Within PET-MAD-S 1.6+D3(BJ) (machine-learned potential), trigonal ordered GaTe₀.₂₅Se₀.₅S₀.₂₅ (No. 156) (-4.5% biaxial strain in the (0001) plane) is found to have a volume of 23.3 Å³ per atom.
Within MACE-MPA-0 (machine-learned potential), zircon-type yttrium orthovanadate (+3% uniaxial strain along [110]) is found to have an energy relative to the unstrained cell of 2.554 meV/atom and a uniaxial stress, positive in tension of 1.962 GPa.
Within SCAN, Cu2MnSn (Cmcm) is found to have a net magnetic moment of 1.01 μB per atom. Measurements on Cu2MnSn (Fm-3m) find a net moment of 1.03 μB/atom.
Within r2SCAN, Heusler Co₂MnGa is found to have a density of states within about 0.2 eV of the Fermi level of 0.655 states/eV per atom, a mean Fermi velocity of 2.422 10⁵ m/s, a spin polarisation near the Fermi level of 17.64 % and a largest spin moment on one atom of 3.030 μB. Measurements on it find an ordered moment of 3 μB (L21, for Mn).